First-principles data

* ZrSnS4, sheet, -1% uniaxial strain in its plane, at right angles to a shortest lattice vector: DFT-PBE electron affinity 6.25 eV
* CsKNiF6 [F-43m]: DFT-PBEsol volume 17.4 Å³/atom
* CaZrO3 (calcium zirconate) [No. 99], keeping the PbZrO3 lattice: DFT-PBEsol (remark: without LO-TO splitting) highest zone-center phonon frequency 572 cm-1
* TaSi7C8 [No. 156]: DFT (r2SCAN) density of states within about 0.4 eV of the Fermi level 0.141 states/eV per atom
* W3ReS5Se3 [No. 156]: hybrid DFT (HSE06) largest spin moment on one atom 0.538 μB
* Sc4In3N7 [C2/m], -1% uniaxial strain along [010]: DFT-PBE static dielectric constant 49.3
* AlBN2 [No. 156], sheared by +0.75% between the [1-100] and [11-20] axes: HSE06@PBE theoretical band gap 5.56 eV
* B2 YMg: DFT-PBE volume 27.4 Å³/atom; vs experiment: volume 27.37 Å³/atom (diffraction)
* CsScMo2O8 (cesium scandium molybdate) [No. 164]: HSEsol theoretical band gap 5.08 eV
* 2H-silicon carbide [No. 186], biaxially strained by -2% in the (0001) plane: DFT-PBEsol volume 10.0 Å³/atom; vs experiment: unstrained SiC (P63mc): volume 10.34 Å³/atom (diffraction)
* InGaSeTe [No. 187], under uniaxial strain of +3.6% in the [11-20] direction, other dimensions fixed: PBE+D3(BJ) (remark: without LO-TO splitting) highest zone-center phonon frequency 267 cm-1
* ScGa2Al3N6 [No. 156]: PET-OMat-S (machine-learned potential) lowest optical phonon at the zone centre (negative if imaginary) 77.94 cm⁻¹
* Ca2InTaO6 [P4/mmm]: HSE06@PBE theoretical band gap 2.95 eV
* AgO (silver(II) oxide) [No. 131]: DFT (r2SCAN) density of states within about 0.2 eV of the Fermi level 0.436 states/eV per atom, mean Fermi velocity 3.583 10⁵ m/s, shear modulus (Hill average) 8.28 GPa, Young's modulus (Hill average) 24.29 GPa, elastic constant C11 141.1 GPa, elastic constant C12 84.32 GPa
* Na6SiWO8 [No. 3]: PET-OMat-S (machine-learned potential) (remark: without LO-TO splitting) highest zone-center phonon frequency 822 cm-1
* YSc2Al2N5 [No. 160]: MACE-MPA-0 (machine-learned potential) lowest optical phonon at the zone centre (negative if imaginary) 103.3 cm⁻¹
* BiTaO4 [I41/a], on the lattice of BiVO4: DFT-PBE mean electron effective mass 1.05 m_e
* rock salt tin monophosphide, -1.5% [001] uniaxial strain: vdW-DF2 density of states within about 0.2 eV of the Fermi level 0.400 states/eV per atom, energy relative to the unstrained cell 1.755 meV/atom, uniaxial stress, positive in tension -1.491 GPa
* B2NAs [No. 35]: r2SCAN+D3(BJ) formation energy 0.01 eV/atom
* TiMoPt2Ni2 [No. 12], biaxially strained by -1% in the (001) plane: DFT-PBEsol density of states within about 0.2 eV of the Fermi level 0.793 states/eV per atom
* PbSnSeTe [No. 123], -2% [110] uniaxial strain: DFT-PBEsol volume 29.5 Å³/atom
* WS2 (tungsten disulfide), nanosheet, in-plane strain: +4.8%, biaxial: GLLB-SC theoretical band gap 1.27 eV
* TaNbS8 [No. 89]: DFT-PBEsol (remark: without LO-TO splitting) highest zone-center phonon frequency 385 cm-1
* hcp strontium [No. 194]: DFT (r2SCAN) volume 57.0 Å³/atom; vs experiment: Sr (Fm-3m): volume 56.32 Å³/atom (diffraction)